Simulation summary

When monoclinic O8Ti3V (C2/m, No. 12) (+5.4% shear strain between [010] and [100]) is calculated with SCAN, the magnetic moment per atom is 0.08 Bohr magnetons per atom.
We ran PBE on hexagonal NiSc2Zn (P63cm, No. 185) and found that its magnetic moment per atom is 0.00 Bohr magnetons per atom.
When tetragonal AlCuInMn (P4mm, No. 99) is calculated with r2SCAN, the magnetic moment per atom is 0.77 Bohr magnetons per atom.
When tetragonal Ni3Pd (P4/mmm, No. 123) (-2.4% uniaxial strain along [110]) is calculated with PBE, the magnetic moment per atom is 0.57 Bohr magnetons per atom. Experimentally, unstrained Ni0.75Pd0.25 (alloy, Fm-3m) has a saturation moment per atom of 0.59 μB.
When GdLaSi4 (I-4m2) is calculated with PBEsol, the magnetic moment per atom is 1.14 Bohr magnetons per atom.
When monoclinic Co3LuO12V4 (C2/m, No. 12) is calculated with PBE+U, the magnetic moment per atom is 0.10 Bohr magnetons per atom.
We ran PBE on hexagonal FeS6Ta3 (P6322, No. 182) (spins ferromagnetic) and found that its magnetic moment per atom is 0.08 Bohr magnetons per atom.
We ran PBEsol on rhombohedral FeLaO6Sb2 (R3, No. 146) and found that its magnetic moment per atom is 0.50 Bohr magnetons per atom.